[GW (G0W0@r2SCAN)] LaYTe3 (Cmcm), start: r²SCAN: computed energy gap = 1.07 eV
[r2SCAN+rVV10] TiSnS3 (Pnma): D_calc = 4.06 g/cm^3, energy above the lowest-energy combination of other phases = -1 meV atom⁻¹, crystal binding energy relative to isolated atoms = 4.64 eV/atom
[r2SCAN+rVV10 fit to orders] CsRbTc2Cl6 (Fm-3m), transition: Néel: paramagnetic Curie temperature θp by total-energy mapping of magnetic orders = -1235 K
[DFT (r2SCAN)] W7Al2 (P-3m1): incompressibility = 256 GPa
[DFT (r2SCAN)] Li2Mn3O(BO3)2 (Cc): ΔHf = -2.24 eV/atom
[DFT (r2SCAN)] UMn2P2 (Pnma): net magnetic moment μ = 0.00 μB per atom
[DFT (r2SCAN)] PbFCl-type EuOCl (P4/nmm): ΔHf = -2.89 eV/atom; vs experiment: formation enthalpy -903.4 kJ/mol (solution calorimetry in 1.000 N HCl)
[DFT (r2SCAN)] Ti3Cu2As4 (P-3m1): atomic volume = 16.7 Å³ per atom
[r2SCAN+rVV10] Y2Th2GeTe5 (P2/m): net magnetic moment μ = 0.00 μB per atom
[DFT (r2SCAN)] LiAl(SO4)2 (C2/m): ΔHf = -2.00 eV/atom
[r2SCAN+rVV10] Cs3Th2Cl9 (P63/mmc): net magnetic moment μ = 0.00 μB per atom
[r2SCAN+rVV10] ordered Cs0.5K0.5H (I4_1/amd): ΔHf = -0.28 eV/atom
[HSEsol] BaTe3 (P-42_1m): atomic volume = 33.9 Å³ per atom
[r2SCAN+rVV10] Mg3Br4Cl2 (C2/c): net magnetic moment μ = 0.00 μB per atom
[hybrid DFT (HSE06)] ordered BeSe0.6S0.4 (Cmc2_1): atomic volume = 15.9 Å³ per atom
[DFT-PBE] TiPdIn (P6_3/mmc): atomic volume = 17.6 Å³ per atom
[r2SCAN+U] CdNi2F7 (P2_1/c): D_calc = 4.78 g/cm^3, energy above the lowest-energy combination of other phases = 33 meV atom⁻¹
[DFT (r2SCAN)] ThOSe (P4/nmm): ΔHf = -3.23 eV/atom
[DFT (r2SCAN)] Li3Fe5O12 (R3) (remark: the magnetic order is undecided): largest atomic magnetic moment = 3.66 μB, magnetization = 0.00 T, energetic preference for ferromagnetism over the lowest-lying alternative ordering = -43.3 meV per magnetic atom
[DFT (r2SCAN)] Hf2Zr2Cu3 (P6/mmm): computed energy gap = 0.00 eV
[DFT-PBE] Cr2RuO6 (P4_2/mnm): D_calc = 5.56 g/cm^3, energy above the lowest-energy combination of other phases = 19 meV atom⁻¹, crystal binding energy relative to isolated atoms = 5.34 eV/atom, DOS at the Fermi level = 0.46 per eV per atom
[r2SCAN+rVV10] TaMoTe2Se2 (P-6m2): D_calc = 7.97 g/cm^3, energy above the lowest-energy combination of other phases = 1 meV atom⁻¹, crystal binding energy relative to isolated atoms = 4.75 eV/atom, DOS at the Fermi level = 0.36 per eV per atom
[DFT (r2SCAN)] TaCo (Pm-3m): net magnetic moment μ = 0.93 μB per atom
[DFT (r2SCAN)] LaCu3Rh4O12 (Im-3): atomic volume = 10.3 Å³ per atom
[DFT-PBE] AgPdCrF6 (R3): D_calc = 4.85 g/cm^3, energy above the lowest-energy combination of other phases = 24 meV atom⁻¹, crystal binding energy relative to isolated atoms = 3.67 eV/atom
[DFT (r2SCAN)] Zr2TcFe3 (P6_3/mmc): atomic volume = 15.4 Å³ per atom
[r2SCAN+U fit to orders, Monte Carlo] Cd2Mn3O8 (C2/m), transition: Curie: Curie temperature from energy mapping = 47 K
[DFT (r2SCAN)] Os2SbAsTe2 (P2_1): atomic volume = 21.4 Å³ per atom
[DFT (r2SCAN)] CsAgF2 (P3121): ΔHf = -1.99 eV/atom
[r2SCAN+rVV10] MgPuO2(OH)4·2H2O (C2/m): D_calc = 4.08 g/cm^3, energy above the lowest-energy combination of other phases = 6 meV atom⁻¹, crystal binding energy relative to isolated atoms = 4.28 eV/atom
[DFT-PBE] HfCo3B2 (P6/mmm): shear modulus = 158.5 GPa, elastic modulus = 394 GPa
[DFT (r2SCAN)] CsMo2F7 (P4/nbm): largest atomic magnetic moment = 1.63 μB, magnetization = 0.00 T, energetic preference for ferromagnetism over the lowest-lying alternative ordering = -71 meV per magnetic atom